crystal, symmetry, theory, result, expt.
I6MnPt, "P-31m, No. 162", r2SCAN+U+rVV10, maximum integrated spin magnetization within an atomic sphere 4.57 μB, -
BaLa2TiO5, Immm, r2SCAN+U, maximum integrated spin magnetization within an atomic sphere 0.60 μB, -
cubic Laves phase Ir2Pu, -, r2SCAN meta-GGA, maximum integrated spin magnetization within an atomic sphere 4.67 μB, -
SrZnCo(PO4)2, P-1, r2SCAN+U, maximum integrated spin magnetization within an atomic sphere 2.60 μB, -
Nb2Fe3Ga, P63/mmc, r2SCAN meta-GGA, maximum integrated spin magnetization within an atomic sphere 2.41 μB; energy of the most stable non-altermagnetic spin configuration with respect to the most stable altermagnetic one -255 meV per magnetic atom, -
O6Ru2Sr, "P-31m, No. 162", r2SCAN meta-GGA, maximum integrated spin magnetization within an atomic sphere 1.41 μB, "ordered moment = 1.4 μB (for Ru, roughly)"
I6Li2U, "P-31c, No. 163", r2SCAN+rVV10, maximum integrated spin magnetization within an atomic sphere 2.08 μB, -
LaFe, Fmmm, r2SCAN+rVV10, maximum integrated spin magnetization within an atomic sphere 2.28 μB, -
FeIrAs4, P2/m, r2SCAN meta-GGA, maximum integrated spin magnetization within an atomic sphere 0.93 μB, -
Cl4CoSr, "I41/a, No. 88", r2SCAN+U+rVV10, maximum integrated spin magnetization within an atomic sphere 2.62 μB, -
HO9Sr2V3, "P21/m, No. 11", r2SCAN+U, maximum integrated spin magnetization within an atomic sphere 1.50 μB; average spin splitting within 1 eV below the valence band maximum 0.002 eV; average spin splitting in the lowest 1 eV of unoccupied states 0.011 eV; energy of the most stable non-altermagnetic spin configuration with respect to the most stable altermagnetic one 0.0 meV per magnetic atom, -
MgNiO8P2Sr, "P-1, No. 2", r2SCAN+U, maximum integrated spin magnetization within an atomic sphere 1.70 μB, -
CuS4SnTi, "Imma, No. 74", r2SCAN meta-GGA, maximum integrated spin magnetization within an atomic sphere 0.39 μB; energy of the most stable non-altermagnetic spin configuration with respect to the most stable altermagnetic one -5.2 meV per magnetic atom, -
Cs4AmO5, I4, r2SCAN meta-GGA, maximum integrated spin magnetization within an atomic sphere 3.09 μB, -
Ge2SbTi8, "C2/m, No. 12", r2SCAN meta-GGA, maximum integrated spin magnetization within an atomic sphere 0.79 μB, -
Co6Sn5Y3, "Immm, No. 71", r2SCAN meta-GGA, maximum integrated spin magnetization within an atomic sphere 1.90 μB; energy of the most stable non-altermagnetic spin configuration with respect to the most stable altermagnetic one -104 meV per magnetic atom, -